A Ga_Si center in B20 rhodium silicide (space group P213) (1 in every 16 substituted) was studied in DFT-LDA (remark: doubtful: it includes the strain energy of another functional's geometry), where its substitution energy equals 0.30 eV.
A neutral Va_Ca center in α-calcium fluoride (24-site supercell, μ_F at the F-rich limit) was studied in DFT (PBEsol) (remark: doubtful: it includes the strain energy of another functional's geometry), where its formation energy equals 2.17 eV.
A neutral Va_Al center in yttrium orthoaluminate perovskite (40-atom supercell, elemental reference states) was studied in MACE-MPA-0 (machine-learned potential), where its formation energy equals 11.64 eV.
the cristobalite-type germanium oxide(001) surface (space group P41212) (7.3 Å slab) was studied in SevenNet-0 (machine-learned potential), where its surface energy equals 1.35 J/m².
Within DFT (PBE), Mg substituting for Ga (next to 1 As and 3 Sb) in Ga3AsSb2 (space group P3m1) (1 in 12) is found to have a lattice constant a of 4.280 Å, a lattice constant c of 10.65 Å, a mean distance from the doped site to its 4 nearest neighbours of 2.707 Å and a change in volume per atom of 0.813 %.
Within r2SCAN meta-GGA, a neutral Si vacancy (10-fold site) in HfTa2Si6 (space group C222) (36-atom cell) is found to have a mean outward shift of the defect site's first shell of neighbours of -0.014 Å and a largest shift of a host atom of 0.163 Å.
Within PET-MAD-S 1.6+D3(BJ) (machine-learned potential), monoclinic Ga3AlN2P2 (space group Cm) (remark: without LO-TO splitting) is found to have a highest zone-center phonon frequency of 673 cm⁻¹.
Within PET-OMAD-S (machine-learned potential), orthorhombic KSn2SiP3 (space group Pmc21) is found to have a formation energy of -0.19 eV per atom.
tetragonal Zn2CdF2Br4 (space group I4/mmm) was studied in PET-MAD-S 1.6 (machine-learned potential), where its formation energy equals -1.46 eV per atom.
Experimentally, the (111) surface of W (Im-3m) has a work function of 4.49 eV (bcc, (111) face, mean of 11 values, field emission). The (111) surface of W (space group Im-3m) (6.4 Å film) was studied in optB86b-vdW, where its work function equals 4.32 eV.
Within rev-vdW-DF2, a Ta_Mo center in hexagonal WMoTe4 (space group P-6m2) (-1.5% (0001) epitaxial strain, dopant fraction 1/4) is found to have a lattice constant a of 3.496 Å, a lattice constant c of 14.16 Å, a mean distance from the doped site to its 6 nearest neighbours of 2.764 Å and a change in volume per atom of -0.061 %.
Within PBE+D3(BJ), a free-standing 2D crystal of monoclinic WMoS4 (space group C2/m) (2 monolayers) is found to have a cleavage energy of 0.56 J/m².
Within DFT (PBE), Rb2LiFeF6 (space group P-3m1) is found to have an elastic constant C11 of 41.13 GPa, an elastic constant C12 of 15.98 GPa, an elastic constant C13 of 6.06 GPa, an elastic constant C33 of 74.63 GPa, an elastic constant C44 of 0.02 GPa and a largest spin moment on one atom of 3.902 μB.
Within r2SCAN+rVV10, the orthorhombic LISe(010) surface (17.1 Å slab) is found to have a surface energy of 0.53 J/m².
Within DFT (PBEsol), an Al_Zn center in cubic perovskite rubidium zinc fluoride (space group Pm-3m) (1 in every 8 substituted) (remark: doubtful) is found to have a net spin moment of the cell of 0.364 μB and a largest spin moment on one atom of 0.025 μB.
When InSe (layered, R3m) is measured, the electron affinity is 4.45 eV (few layers). A free-standing 2D crystal of epsilon-indium monoselenide (space group P-6m2) (3 monolayers) was studied in DFT-LDA, where its electron affinity equals 5.07 eV.
A Cu_Pt center in hexagonal Mg2PtSi (space group P63/mmc) (1 in every 8 substituted) was studied in r2SCAN meta-GGA, where its density of states within about 0.4 eV of the Fermi level equals 0.225 states/eV per atom.
In the lab, HfO2 (monoclinic, P21/c) shows a band gap of 6.0 eV (approximate). Within HSE06@PBE, rutile hafnium dioxide is found to have a computed widest gap near the Fermi level of 5.730 eV and a computed gap between filled and empty levels of 5.730 eV.
Within DFT (PBE), the orthorhombic SrCaSi(001) surface (space group Pnma) (13.5 Å slab) is found to have an ionization potential of 1.59 eV.
Within AM05, the tetragonal AgCuIn4(100) surface (space group I422) (6.8 Å slab) is found to have a work function of 3.93 eV.
Within DFT (PBEsol), a neutral O_i center in cubic iron (space group Fm-3m) (27-atom host supercell) (remark: doubtful) is found to have a largest shift of a host atom of 0.144 Å.
Hg substituting for Li (site 2 of 2) in Li2TaNbO6 (space group R3) (1 in 8) was studied in DFT (PBE) (remark: doubtful: the moment doesn't fit the electron count, so bands are partly filled on this k-mesh), where its net spin moment of the cell equals 0.876 μB and its largest spin moment on one atom equals 0.087 μB.
As measured, AlN (wurtzite, P63mc) has a bulk modulus of 220 GPa. Within DFT (PBE), 3C-aluminum nitride is found to have a bulk modulus of 194 GPa.
A free-standing 2D crystal of orthorhombic MoReS4 (space group Pmmn) (2 monolayers) was studied in PBE+D3(BJ), where its density of states within about 0.2 eV of the Fermi level equals 0.463 states/eV per atom.
A (001) film of Ba2IrO4 (about 13 Å thick (on the ordered crystal's own axes), with Sr for the outermost Ba) was studied in DFT-LDA, where its mean distance to the nearest neighbour equals 2.171 Å, its height between the outermost atoms equals 10.55 Å and its distance from a replaced site to the nearest atom of the rest of the film equals 2.598 Å.
trigonal Pt6Se5STe6 (space group P31m) was studied in PET-OMat-S (machine-learned potential) (remark: doubtful: it includes the strain energy of another functional's geometry), where its formation energy equals -0.37 eV per atom.
Within DFT-LDA, In substituting for Zn in PdZnAl4 (space group R-3m) (1 in 4) is found to have a density of states within about 0.4 eV of the Fermi level of 0.310 states/eV per atom.
Within DFT (PBEsol), the (110) surface of CuSn4 (space group Ccce) (5.6 Å film) is found to have a work function of 4.34 eV.
Within r2SCAN meta-GGA, the rhombohedral InGaAsBi(11-20) surface (space group R3m) (11.0 Å slab) is found to have a computed band gap of 0.59 eV.
In the lab, the (110) surface of GaAs (F-43m) shows an ionisation energy of 5.56 eV ((110) face). Within DFT (PBE), the zinc blende gallium(III) arsenide(110) surface (space group F-43m) (8.1 Å slab) is found to have an ionization potential of 4.98 eV.
Se substituting for P (site 1 of 5) in Ga6P5As (space group P3m1) (1 in 15) was studied in r2SCAN meta-GGA, where its computed widest gap near the Fermi level equals 1.306 eV and its computed gap between filled and empty levels equals 0.000 eV.
A neutral Va_Zn center in normal spinel zinc orthostannate (28-atom host supercell) was studied in r2SCAN meta-GGA, where its mean outward shift of the defect site's first shell of neighbours equals 0.165 Å and its largest shift of a host atom equals 0.249 Å.